Calculated properties

Q: What does r²SCAN+rVV10 give for Sc3SbTe2 (R-3m)?
A: The cell volume per atom is 25.3 Å3/atom.

Task: estimate the r2SCAN meta-GGA result for Ti6Ga2O (C2/m) (no spin).
Answer: cell volume per atom 14.7 Å3/atom

Q: What does r2SCAN meta-GGA give for Nb3V (Fm-3m)?
A: The cell volume per atom is 17.2 Å3/atom.

Q: What does r2SCAN meta-GGA give for ThNi3Si2 (Imma)?
A: The cell volume per atom is 14.5 Å3/atom.

In the lab, Ca2BiO2(AsO4) (Cmc21) shows a volume of 14.75 Å³/atom (diffraction).
Q: What does r2SCAN meta-GGA give for Ca2BiO2(AsO4) (Cmc2_1)?
A: The cell volume per atom is 14.7 Å3/atom.

Task: estimate the B3LYP result for Ag2AlBS4 (I-4).
Answer: cell volume per atom 19.6 Å3/atom

Task: estimate the r²SCAN+rVV10 result for Bi2Ge3Se6 (R3m).
Answer: cell volume per atom 25.7 Å3/atom

Q: What does r2SCAN meta-GGA give for Ca4Al2N (I4_1/amd)?
A: The cell volume per atom is 23.9 Å3/atom.